{"compound": "2H-molybdenum(IV) telluride", "space_group": "P63/mmc", "system": "sheet, 1 ML", "lab value": "MoTe2 (P63/mmc): electron affinity 4.14 eV (film, 5.6 nm, UPS valence edge combined with the Tauc gap)", "method": "HSE06@PBE", "electron affinity [eV]": 3.31}
{"compound": "In2Cu3ScO6 (0 1 0) surface", "space_group": "C2/m", "system": "4.9 Å thick film", "method": "r²SCAN+D3(BJ)-ATM", "electron affinity [eV]": 3.62}
{"compound": "B3N2As (1 0 0) surface", "space_group": "Imm2", "system": "7.1 Å thick film", "method": "DFT (PBE)", "electron affinity [eV]": 4.25}
{"compound": "A-type yttrium sesquioxide (11-20) surface", "space_group": "P-3m1", "system": "3.7 Å thick film", "lab value": "Y2O3 (Ia-3): electron affinity 1.84 eV", "method": "DFT (PBEsol)", "electron affinity [eV]": 1.83}